First-principles data

At the HSE06@PBE level, Ga5In3N8 (space group Pm, no. 6) (under biaxial strain of +1.5% in the (001) plane) shows a theoretical direct gap Eg,dir of 1.785 eV.

At the GW (G0W0@PBE) level, HfTiZr2O8 (space group I-42m) (+0.75% biaxial strain in the (001) plane) shows a theoretical direct gap Eg,dir of 5.422 eV.

At the WC level, 21R-carborundum (under biaxial strain of +0.8% in the (10-10) plane) shows a theoretical direct gap Eg,dir of 2.853 eV. Experiment gives unstrained SiC (cubic, F-43m) a smallest direct gap of 6.0 eV (300 K).

At the PBE0 level, zinc-blende lithium bromide shows a theoretical direct gap Eg,dir of 6.932 eV. When LiBr (NaCl structure, Fm-3m) is measured, the band gap is 7.95 eV.

According to PBE0@PBE, GeS4Sn (space group I-4, no. 82) has a theoretical direct gap Eg,dir of 3.740 eV.

At the LAK level, a sheet of BiFSe2Sr shows a theoretical direct gap Eg,dir of 1.185 eV.

At the GGA-PBEsol level, a sheet of HfS6SnZr (isotropic in-plane strain of +2.4%) shows a theoretical direct gap Eg,dir of 0.948 eV.

According to mBJ, Hf2O6Sn (space group Immm, no. 71) has a theoretical direct gap Eg,dir of 3.983 eV.

According to r²SCAN, GeSiO4 (space group P-6m2) (at 8 GPa) has a theoretical direct gap Eg,dir of 5.495 eV.

At the HSE06@PBE level, a sheet of MoSeTe (isotropic in-plane strain of +1%) shows a theoretical direct gap Eg,dir of 1.765 eV.

According to PBE0@PBE, Ge3O8Si (space group C2, no. 5) has a theoretical direct gap Eg,dir of 6.460 eV.

According to r2SCAN+D3(BJ), Al2Ga2GeO8 (space group C2/m, no. 12) (at 3 GPa) has a theoretical direct gap Eg,dir of 3.897 eV.

At the SCAN level, Ag2S (silver(I) sulfide) (space group Cmcm, no. 63) shows a theoretical direct gap Eg,dir of 1.383 eV. In the lab, Ag2S (P21/c) shows a band gap of 1.0 eV (diffuse reflectance spectroscopy).

At the PBE+D3(BJ) level, CGeK4S6 (space group P-62m, no. 189) shows a theoretical direct gap Eg,dir of 1.946 eV.

According to B3PW91, Ba2SSe (space group P4/mmm, no. 123) has a theoretical direct gap Eg,dir of 3.331 eV.

At the HSE06@PBE level, GaAlN2 (space group P3m1) (+0.5% biaxial strain in the (0001) plane) shows a theoretical direct gap Eg,dir of 4.064 eV.